DFT results

MoSiC₂ (P6₃mc, hexagonal) by PET-OMat-S (machine-learned potential) -> cell volume per atom 12 Å³/atom
PbGeSe₄ (Cmmm, orthorhombic) by GGA-PBE -> cell volume per atom 28 Å³/atom
titanium monoselenide (P6₃/mmc, hexagonal), +2.4% biaxial strain in the (0001) plane by SevenNet-l3i5 (machine-learned potential) -> cell volume per atom 18 Å³/atom [expt.: unstrained TiSe (P63/mmc): volume 17.06 Å³/atom (diffraction)]
Cs₂LiGaH₄F₂ (C2/m, monoclinic), -2% uniaxial strain along [001] by PET-MAD-S 1.6 (machine-learned potential) -> cell volume per atom 16 Å³/atom
B2 AgCd by GGA-PBEsol -> cell volume per atom 18 Å³/atom [expt.: volume 18.46 Å³/atom (diffraction)]
CuAu-ordered GaInP₂ (P-4m2, tetragonal) by PET-OMat-S (machine-learned potential) -> cell volume per atom 24 Å³/atom
Sn4S5TeSe2 (Cm) by r²SCAN -> cell volume per atom 26 Å³/atom
Sn₃SiO₈ (Pmm2, orthorhombic) by GGA-PBEsol -> cell volume per atom 11 Å³/atom
BST50 (Pmm2, orthorhombic), +0.5% biaxial strain in the (100) plane by PET-OMat-S+D3(BJ) (machine-learned potential) -> cell volume per atom 13 Å³/atom
BNO₄ (I-4, tetragonal) by rSCAN -> cell volume per atom 8 Å³/atom
GaSc₃N₄ (Cmmm, orthorhombic) by PET-OMAD-S (machine-learned potential) -> cell volume per atom 11 Å³/atom
ZnHgSeTe (Pmm2, orthorhombic) by GGA-PBEsol -> cell volume per atom 28 Å³/atom